Calculated properties

## Ruddlesden–Popper Ca3Mn2O7 (Cmc2_1), Cr at the Mn position (Cr(Mn)), 1 in 8
HSE06 results
remark: not the ground state; doubtful
theoretical largest energy gap near the Fermi level: 1.746 eV
lab value: undoped Ca3Mn2O7 (Cmc21): band gap = 1.29 eV (polycrystal, 295 K, diffuse reflectance)

## Fe13Co2Ir (P4/mmm)
r2SCAN results
longitudinal sound velocity v_l (polycrystalline): 5.896 km/s
aggregate shear-wave velocity V_S: 3.158 km/s
θ_D from elastic constants: 460.8 K

## CrPt5 (P4/mmm), (110) slab, 7.7 Å film
r2SCAN results
mean nearest-neighbor separation: 2.681 angstrom
distance between the top and bottom atomic planes of the slab: 6.324 angstrom
shortest interatomic contact: 2.606 angstrom

## TiPdAu2 (Pmmn), (100) slab, 4.7 Å film
HLE17 results
average DOS within approximately ±0.2 eV of the Fermi level: 0.944 states/eV per atom

## Pd3Ni3In14 (R3m), Pt substituting for Ni, 1 in 6
r2SCAN results
energy of substitution: -1.19 eV

## MgY2S3 (P-3m1), (10-10) surface, 9.8 Å film
PBEsol results
mean nearest-neighbor separation: 2.570 angstrom
distance between the top and bottom atomic planes of the slab: 8.620 angstrom
shortest interatomic contact: 2.399 angstrom

## RbKCa2Sb2 (P4mm), neutral Rb vacancy, 24-atom cell
r2SCAN results
total spin moment per cell: 0.998 μB
maximum atom-resolved spin moment: 0.161 μB

## NiAu2In (P4/mmm), Pt at the Au position (Pt(Au)), 1 in 16
r2SCAN results
average DOS within approximately ±0.4 eV of the Fermi level: 0.440 states/eV per atom

## MgSO4 (Pmn2_1), neutral vacant O site (Vac(O)) (site 2 of 3), 24-atom cell, from the pure elements
WC results
remark: doubtful: it includes the strain energy of another functional's geometry
ΔE_f: 2.71 eV

## Ta5W4Pt (P4/mmm), (110) slab, 9.1 Å film
EAM (force field) results
surface energy: 2.15 J/m2

## CsAlTe2 (I4/mcm), (100) slab, 4.5 Å film
PBEsol results
E_vac − E_VBM: 5.04 eV

## BaPdCl4 (Pbcn), (010) slab, 12.4 Å film
r2SCAN results
surface energy: 0.25 J/m2

## LaFeGe3 (I4mm), (100) slab, 6.5 Å film
AM05 results
net magnetization: 0.31 μB per atom

## Al4PSb3 (R3m), neutral vacant P site (Vac(P)), 32-atom cell
HSE06 results
theoretical electronic gap between occupied and empty levels: 0.000 eV

## TaIr8Al27 (R3m), far pair
PET-MAD-S 1.6 (machine-learned potential) results
pair interaction energy E_int (negative values indicate attraction): 0.134 eV

## Ta5WMo6 (Immm), neutral W-on-Ta antisite (site 3 of 3), 24-atom cell
r2SCAN results
average DOS within approximately ±0.4 eV of the Fermi level: 0.545 states/eV per atom

## TaCu3Zn2 (P4/mmm), neutral antisite Cu on the Ta sublattice (Cu(Ta)), 24-atom cell
r2SCAN results
average nearest-neighbor outward relaxation at the defect site: -0.060 angstrom
maximum displacement of a host atom from its unrelaxed position: 0.091 angstrom

## Ga2S2Te, Bi substituting for Te in a sheet, 1 in 12
HSE12s results
WF: 5.36 eV

## BiSO (I4/mmm), neutral vacant S site (Vac(S)), 30-atom cell, from the pure elements
PBEsol results
ΔE_f: 0.60 eV

## Nb5W4Mo (P4/mmm), (101) slab, 12.6 Å film
HISS results
WF: 3.87 eV

## NbGeTe4, neutral vacant Te site (Vac(Te)) (next to 2 Nb and 3 Te) in a sheet, 36-atom cell
PBEsol results
remark: doubtful: the cells may differ in a second way, such as a distortion that only some of them made, so their differences needn't come from the stated change
WF: 4.21 eV

## HfTi5Nb2N8 (I4/mmm), neutral N interstitial, 32-atom cell, from the pure elements
PBEsol results
ΔE_f: 3.41 eV

## ScRhAu2 (I-4m2)
PBEsol results
elastic constant C13: 142.2 GPa
elastic constant C33: 237.4 GPa
elastic constant C44: 84.06 GPa
Poisson's ratio (Voigt–Reuss–Hill average): 0.332
longitudinal sound velocity v_l (polycrystalline): 4.324 km/s
aggregate shear-wave velocity V_S: 2.169 km/s

## RhPtGe (F-43m)
PBEsol+DMFT results
theoretical energy gap: 0.00 eV